DFT results

| Formula | Space group | Case | lab value | Method | Remark | Result |
|---|---|---|---|---|---|---|
| orthorhombic Cd2Zn3S2Se3 | Imm2 | -1.5% axial strain in the [010] direction | - | DFT-LDA | - | average volume per atom 23 A^3/atom |
| cubic Mg6Bi2N | Fm-3m | - | - | PET-OMAD-S (machine-learned potential) | - | average volume per atom 20 A^3/atom |
| zinc-blende indium monophosphide | - | +5.4% shear deformation between [001] and [110] | - | MACE-MPA-0 (machine-learned potential) | - | E(ε) − E(0) 9.439 meV/atom; stress in shear 2.098 GPa |
| HgSnSe | Cmme | at 6 GPa | - | HSE06 hybrid DFT | - | average volume per atom 24 A^3/atom |
| tetragonal Ca4SnP | P4/mmm | - | - | MS1 | - | DOS within ~0.2 eV of EF 0.396 states/eV per atom |
| monoclinic TlAlSSe | Pm | - | - | r2SCAN+D3(BJ) | - | theoretical density 5.386 g/cm³; mean nearest-neighbour (NN) spacing 2.450 Å; cell parameter a 6.747 Å; cell length b 3.839 Å; lattice parameter c 8.499 Å; β (conventional cell) 106.4 ° |
| cubic RuNiMgGa | F-43m | - | - | PET-OMat-S (machine-learned potential) | - | average volume per atom 14 A^3/atom |
| tetragonal Y2La4Pd3Pt3 | I4/mmm | lattice fixed to that of Ca2La4Pd3Pt3 | - | HSEsol | - | theoretical electronic band gap 0.0 eV |
| tetragonal Nb2FePtSn2 | I-42d | +1.5% biaxial strain parallel to (100) | - | HSE06 hybrid DFT | - | theoretical Eg (direct) 1.283 eV; E(ε) − E(0) 7.942 meV/atom; mean in-plane stress σ∥ (positive = tensile) 4.490 GPa |
| cubic Ni4SnSiO8 | F-43m | 2 GPa | - | r2SCAN+rVV10 | - | average volume per atom 10 A^3/atom |
| Rb2PbI4 | C2/m | - | - | DFT (PBEsol) | - | transverse acoustic velocity vT in polycrystalline form 1.143 km s⁻¹; θD from elastic constants 107.6 K |
| rhombohedral NbCo3Si4 | R3 | - | - | r2SCAN meta-GGA | - | theoretical density 6.503 g/cm³; mean nearest-neighbour (NN) spacing 2.317 Å; cell parameter a 6.407 Å; lattice parameter c 8.232 Å; average nearest-neighbor distance at the 13-coordinate Nb site 2.671 Å |
| tetragonal ZrCuIn2 | P4/mmm | - | - | WC | - | DOS within ~0.2 eV of EF 0.373 states/eV per atom; mean carrier speed at the Fermi energy 5.814 10⁵ m/s |
| cubic Ca3AlN | Pm-3m | - | - | HSE06 hybrid DFT | - | average volume per atom 24 A^3/atom |
| chalcopyrite silver aluminium diselenide | I-42d | - | - | DFT (PBEsol) | - | formation energy from the elements -0.6 eV per atom |
| rhombohedral Ba3Lu4O9 | R3 | -0.75% axial strain in the [1-100] direction | unstrained Ba3Lu4O9 (R3): band gap 5.64 eV (powder, diffuse reflectance) | DD-r2SCANH | - | theoretical electronic band gap 6.1 eV |
| tetragonal Ca2CdWO6 | I4/m | 6 GPa | - | r2SCAN meta-GGA | - | cell parameter a 5.535 Å; lattice parameter c 8.085 Å; theoretical density 6.335 g/cm³; mean nearest-neighbour (NN) spacing 2.027 Å; average nearest-neighbor distance at the 12-coordinate Ca site 2.828 Å |
| rock-salt hafnium(IV) carbide | Fm-3m | +3% biaxial strain parallel to (111) | - | PET-OMAD-S (machine-learned potential) | - | average volume per atom 13 A^3/atom |
| trigonal TiNb4CN4 | P3m1 | - | - | MACE-MPA-0 (machine-learned potential) | - | lowest zone-center optical phonon frequency (negative if imaginary) 65.43 cm⁻¹ |
| tetragonal Cu2YGaS4 | I-4 | - | - | DFT (PBEsol) | - | Hill-averaged shear modulus GH 13.41 GPa; Young's modulus E in the Hill approximation 38.05 GPa; c11 89.57 GPa; c12 68.71 GPa; c13 71.36 GPa |
| tetragonal Ca2La2Ru | P4/mmm | - | - | r2SCAN meta-GGA | - | formation energy from the elements -0.1 eV per atom |
| rhombohedral Mo2SSeTe2 | R3m | -2.4% biaxial strain parallel to (0001) | - | r2SCAN+rVV10 | - | mean in-plane stress σ∥ (positive = tensile) -5.109 GPa |
| Pb4SeTe3 | P4/mmm | - | - | MS2 | - | theoretical electronic band gap 0.4 eV |
| tetragonal KZn4P2As | P4/mmm | - | - | PBEsol+SOC | - | formation energy from the elements -0.3 eV per atom |
| rhombohedral CuInAlGa3O8 | R3m | - | - | HSE06 hybrid DFT | doubtful: it includes the strain energy of another functional's geometry | energy relative to the composition-weighted average of CuInAl4O8 and CuInGa4O8 in their F-43m forms 3.664 meV/atom |
| In3Al4P4As3 | R3m | - | - | PET-OMat-S (machine-learned potential) | - | c44 30.10 GPa; Poisson's ratio (Hill) 0.274; empirical-model Hv 5.150 GPa; vL (polycrystal) 5.291 km s⁻¹; transverse acoustic velocity vT in polycrystalline form 2.953 km s⁻¹; θD from elastic constants 338.0 K |
| monoclinic Hg2MgZn3S6 | Cm | +2.25% shear deformation between [001] and [010] | - | r2SCAN meta-GGA | - | E(ε) − E(0) 0.770 meV/atom; stress in shear 0.496 GPa |
| tetragonal MgCd2Hg2Se5 | I-4m2 | - | - | SCAN0 | - | theoretical electronic band gap 1.7 eV |
| trigonal TlAl3P4 | P3m1 | - | - | DFT (PBEsol) | - | c13 41.64 GPa; c33 156.7 GPa; c44 31.10 GPa; Poisson's ratio (Hill) 0.288; vL (polycrystal) 5.770 km s⁻¹; transverse acoustic velocity vT in polycrystalline form 3.148 km s⁻¹ |
| hexagonal LiSrP | P-6m2 | - | - | r2SCAN meta-GGA | - | formation energy from the elements -1.1 eV per atom |
| TaPbP | P4/nmm | - | - | DFT (PBEsol) | - | DOS within ~0.2 eV of EF 0.448 states/eV per atom |
| cubic double perovskite Ba2ScTaO6 | - | - | - | r2SCAN meta-GGA | - | average volume per atom 14 A^3/atom |